DFT results

Q: What does LDA give for a neutral antimony-on-bismuth antisite defect (site 1 of 2) in monoclinic GeBiSbTe₄ in P2, No. 3 (28-atom cell, chemical potentials of the pure elements) (remark: doubtful: it includes the strain energy of another functional's geometry)?
A: The E<sub>f</sub> is 0.27 eV.

Q: What does LDA give for a platinum-on-niobium substitution in CrB-type niobium monoboride (1 in 14)?
A: The N(E) within ~0.4 eV of E<sub>F</sub> is 0.319 states/eV per atom.

Q: What does TM give for SrCaLa2Ag2Te6 in Pm?
A: The cell volume per atom is 31.6 Å3/atom.

Q: What does rVV10 give for NiRe<sub>2</sub>O<sub>8</sub> (nickel perrhenate) in P-3m1, #164?
A: The largest atomic spin magnetic moment is 1.622 μ_B.

Task: estimate the TM result for LuSc<sub>3</sub>CS<sub>3</sub> in Amm2, #38.
Answer: N(E) within ~0.4 eV of E<sub>F</sub> 0.315 states/eV per atom

Q: What does HSE06 give for P substituting for S (site 5 of 5) in Cd3Zn2S5 in R3m (5% P) (remark: doubtful)?
A: The M<sub>tot</sub> per cell is 0.000 μ_B and the largest atomic spin magnetic moment is 0.001 μ_B.

Q: What does PET-OMAD-S (machine-learned potential) give for La<sub>2</sub>CuSi in R3m, #160 (remark: doubtful: it relaxed to a cell whose proportions differ from the given one's by over 8%)?
A: The ΔH<sub>f</sub> is -0.50 eV/atom.

Task: estimate the r2SCAN result for BaCaFe2O6 in P4/mmm.
Answer: unit cell dimension a 3.855 Å and c 7.668 Å

Task: estimate the PBEsol result for Pt<sub>5</sub>PdCo<sub>2</sub>Ni<sub>4</sub> in Imm2, #44.
Answer: cell volume per atom 12.8 Å3/atom

Task: estimate the PBEsol result for the (0 1 0) surface of orthorhombic V₂TiMoO₈ in Immm, No. 71 (9.8 Å thick).
Answer: net magnetic moment μ 0.27 μ_B/atom

Task: estimate the OFR2 result for a calcium-on-potassium substitution in Rb<sub>2</sub>KNbO<sub>4</sub> in I-42m, #121 (1 in 4).
Answer: ΔE<sub>sub</sub> -0.03 eV

Task: estimate the HSE06 result for an antimony-on-tellurium substitution (site 3 of 3) in Pb<sub>2</sub>SeTe in Pm, #6 (1 in 6).
Answer: calculated widest gap in the density of states around E<sub>F</sub> 0.599 eV and calculated E<sub>LUMO</sub> − E<sub>HOMO</sub> 0.000 eV
As measured, undoped PbSe0.5Te0.5 (alloy, Fm-3m) has a band gap of 0.3 eV (300 K, optical gap).

Task: estimate the PBEsol result for the (11-20) LaZnSi surface in P6<sub>3</sub>/mmc, #194 (8.3 Å film).
Answer: surface energy 1.42 J/m²

Q: What does HSE06 give for a neutral vacancy on the germanium sublattice (next to 1 Ge, 1 Si and 2 Sn) in SnGe<sub>5</sub>Si<sub>8</sub> in Cm, #8 (42-atom cell) (remark: doubtful: the moment doesn't fit the electron count, so bands are partly filled on this k-mesh)?
A: The calculated E<sub>LUMO</sub> − E<sub>HOMO</sub> is 0.000 eV, the M<sub>tot</sub> per cell is 0.750 μ_B and the largest atomic spin magnetic moment is 0.250 μ_B.

Task: estimate the rVV10+SOC result for the (001) Au<sub>6</sub>Ag<sub>2</sub>Zn<sub>3</sub> surface in C2/m, #12 (10.3 Å film).
Answer: surface energy 1.24 J/m²

Q: What does r2SCAN give for a neutral vacancy on the oxygen sublattice (site 1 of 7) in Sr<sub>2</sub>V<sub>2</sub>O<sub>7</sub> (strontium pyrovanadate) in P-1, #2 (44-atom cell, from the pure elements)?
A: The E<sub>f</sub> is 4.38 eV.

Task: estimate the vdW-DF2 result for a titanium-on-zirconium substitution in Zr<sub>2</sub>Pd<sub>9</sub>Ga in P4/mmm, #123 (1 in 4).
Answer: ΔE<sub>sub</sub> 0.89 eV

Q: What does r2SCAN+SOC give for the (100) TiMo<sub>2</sub>Al<sub>2</sub> surface in P4/mbm, #127 (13.5 Å film)?
A: The surface energy is 2.82 J/m².

Task: estimate the SevenNet-0 (machine-learned potential) result for In<sub>2</sub>TaNbO<sub>8</sub> in P2, #3.
Answer: Voigt–Reuss–Hill shear modulus 56.11 GPa, polycrystalline Young's modulus (Hill) 150.6 GPa, maximum phonon frequency at Γ (simulation cell) 771.2 1/cm, mixing enthalpy with respect to P2/c InTaO<sub>4</sub> and P2/c InNbO<sub>4</sub> -0.344 meV atom⁻¹, ν<sub>H</sub> 0.342 and longitudinal acoustic velocity (polycrystalline average) 5.796 km s⁻¹

Q: What does HSE06 give for the (101) LaZnPO surface in P4/nmm, #129 (10.9 Å film)?
A: The calculated smallest direct gap is 1.841 eV.
Experimentally, bulk LaZnPO (P4/nmm) has a band gap of 1.5 eV (approximate).

Task: estimate the HSEsol result for a neutral C vacancy (next to 3 Si) in Sn2Si4C3Ge3 in P1 (24-atom cell).
Answer: N(E) within ~0.4 eV of E<sub>F</sub> 0.147 states/eV per atom

Q: What does rSCAN give for In<sub>2</sub>AsPS<sub>4</sub>Se<sub>4</sub> in C2, #5 (remark: doubtful: it includes the strain energy of another functional's geometry)?
A: The mixing enthalpy with respect to C2 InPS<sub>2</sub>Se<sub>2</sub> and C2 InAsS<sub>2</sub>Se<sub>2</sub> is 0.790 meV atom⁻¹.

Q: What does r2SCAN+SOC give for a neutral platinum self-interstitial in CaPt<sub>2</sub>B<sub>2</sub>C in I4/mmm, #139 (30-atom cell)?
A: The N(E) within ~0.4 eV of E<sub>F</sub> is 0.176 states/eV per atom.

Task: estimate the vdW-DF3-opt1 result for the (100) surface of CaRhSb2 in P4/nmm (10.8 Å film).
Answer: calculated VBM–CBM gap 0.00 eV